{"compound": "GaNaTe2", "space_group": "I-42d, no. 122", "method": "PBEsol", "V/N [Å3/atom]": 33}
{"compound": "Ir3Hf", "space_group": "Pm-3m, no. 221", "experimental value": "volume 15.23 Å³/atom (diffraction)", "method": "mBEEF", "V/N [Å3/atom]": 15}
{"compound": "Zr3S3Se2Te", "space_group": "P3m1", "system": "-2.4% biaxial strain in the (0001) plane", "method": "BEEF-vdW", "V/N [Å3/atom]": 26}
{"compound": "molybdenum hemicarbide", "space_group": "P-3m1, no. 164", "method": "revTPSS", "V/N [Å3/atom]": 12}
{"compound": "Ti4SiC3", "space_group": "Pm-3m, no. 221", "method": "HSE06", "V/N [Å3/atom]": 11}
{"compound": "In2H2IBr3", "space_group": "P3m1, no. 156", "method": "rVV10", "V/N [Å3/atom]": 23}
{"compound": "Sr3CaSn2O8", "space_group": "Pm", "method": "vdW-DF3-opt1", "V/N [Å3/atom]": 14}
{"compound": "ZnCo4Sc", "space_group": "F-43m, no. 216", "method": "r2SCAN+rVV10", "V/N [Å3/atom]": 13}
{"compound": "Ga2AuLa3", "space_group": "P4/mmm, no. 123", "method": "PBEsol", "V/N [Å3/atom]": 26}
{"compound": "TiHfSe2Te2", "space_group": "P-3m1, no. 164", "system": "+1.5% uniaxial strain along [11-20]", "method": "r2SCAN+D3(BJ)", "V/N [Å3/atom]": 26}
{"compound": "CuHg2GaSe4", "space_group": "I-4", "method": "HISS", "V/N [Å3/atom]": 25}
{"compound": "GaCu2Pt", "space_group": "P4/mmm, no. 123", "method": "r2SCAN-L", "V/N [Å3/atom]": 13}
{"compound": "L12 zirconium trialuminide", "space_group": "Pm-3m, no. 221", "system": "at 6 GPa", "experimental value": "ZrAl3 (I4/mmm) at ambient pressure: volume 17.34 Å³/atom (diffraction)", "method": "HISS", "V/N [Å3/atom]": 16}
{"compound": "AgTaGe2", "space_group": "P4/nmm, no. 129", "method": "TM", "V/N [Å3/atom]": 16}
{"compound": "TaPdS2", "space_group": "R-3m", "method": "SOGGA", "V/N [Å3/atom]": 17}
{"compound": "Mg4TeO7", "space_group": "R3, no. 146", "method": "rMS-RPBEl", "V/N [Å3/atom]": 13}
{"compound": "nickel diphosphide", "space_group": "Pnnm, no. 58", "experimental value": "NiP2 (C2/c): volume 14.59 Å³/atom (diffraction)", "method": "LDA", "V/N [Å3/atom]": 13}
{"compound": "rutile iridium(IV) oxide", "system": "+1.5% uniaxial strain along [001]", "experimental value": "unstrained IrO2 (P42/mnm): volume 10.68 Å³/atom (diffraction)", "method": "r2SCAN", "V/N [Å3/atom]": 11}
{"compound": "Hg4SSeTe2", "space_group": "R3m, no. 160", "method": "r2SCAN", "V/N [Å3/atom]": 32}
{"compound": "diantimony pentasulfide", "space_group": "C2/c, no. 15", "method": "HSE06", "V/N [Å3/atom]": 26}
{"compound": "RhCu2Al", "space_group": "P4/mmm", "method": "MACE-MPA-0 (machine-learned potential)", "V/N [Å3/atom]": 13}
{"compound": "Hf2MgC", "space_group": "P63/mmc, no. 194", "method": "MACE-MPA-0 (machine-learned potential)", "V/N [Å3/atom]": 18}
{"compound": "CoNi3Nb2", "space_group": "R-3m, no. 166", "system": "at 5 GPa", "method": "r2SCAN", "V/N [Å3/atom]": 12}
{"compound": "ZnMgS2", "space_group": "I-42d, no. 122", "system": "+2% uniaxial strain along [110]", "method": "PBEsol", "V/N [Å3/atom]": 21}